Compound & Space group & Case & Theory & Result & measured \\
\hline
chalcopyrite AgAlSe2 & I-42d & - & PET-MAD-S 1.6+D3(BJ) (machine-learned potential) & formation energy -0.7 eV per atom & - \\
hexagonal Hf$_{4}$AlN$_{2}$Te & P$\bar{6}$m2, hexagonal & - & TM & density of states within about 0.2 eV of the Fermi level 0.397 states/eV per atom & - \\
orthorhombic ordered W$_{0.5}$Mo$_{0.5}$Rh & Pmm2, orthorhombic & - & TM & formation energy -0.2 eV per atom & - \\
trigonal calcium magnesium nitride & P$\bar{3}$m1, trigonal & uniaxial ε_[0001] = -2.25%, ε$_{⊥}$ = 0 & DFT-HSE06 & theoretical smallest direct gap 3.425 eV & unstrained CaMg2N2 (trigonal P-3m1): band gap 3.2 eV (powder, 300 K, diffuse reflectance) \\